Compound	Symmetry	System	Method	Remark	Result	lab value
B2 CuPd	Pm-3m	-	DFT (PBE)	doubtful: the cell and its end members may not have kept one structure	alloy formation energy referenced to the Fm-3m phases of palladium and copper -122.4 meV atom⁻¹	-
HfZr2CN2	P3m1	P substituting for C, 25% P	DFT (PBEsol)	-	unit-cell edge length a 3.277 angstrom; length of lattice vector c 7.989 angstrom; average distance from the impurity site to the 6 nearest atoms 2.438 angstrom; ΔV/V (per-atom volumes) 3.478 %	-
2H-LaBr2	-	nanosheet, 1-layer-thick film	r²SCAN+D3(BJ)	-	theoretical band gap 0.00 eV	-
rhombohedral Bi	-	(0001)-oriented surface, 11.6 Å slab	DFT (PBE)	doubtful	mean density of states in a window of roughly ±0.2 eV centred on EF 0.098 states/eV per atom	-
SnHfSe2Te2	Pm	-	r²SCAN+D3(BJ)	-	unit-cell edge length a 6.617 angstrom; cell length b 3.831 angstrom; length of lattice vector c 6.984 angstrom; density 6.663 g/cm3; avg. NN distance rNN 2.731 angstrom; β (conventional cell) 90.53 degrees	-
TaSe2	-	selenium-site arsenic (AsSe) in a sheet, site fraction 1/24	SevenNet-l3i5 (machine-learned potential)	-	substitutional energy 0.94 eV	-
InP	-	slab cut parallel to the (110) plane, thickness ≈ 12 Å, As substituted for the outermost P	DFT-LDA	-	valence band maximum below the vacuum level 5.12 eV	-
TaS2	R-3m	sheet, 1 layer	DFT-LDA	-	electron work function 5.27 eV	TaS2 (P63/mmc): work function 5.6 eV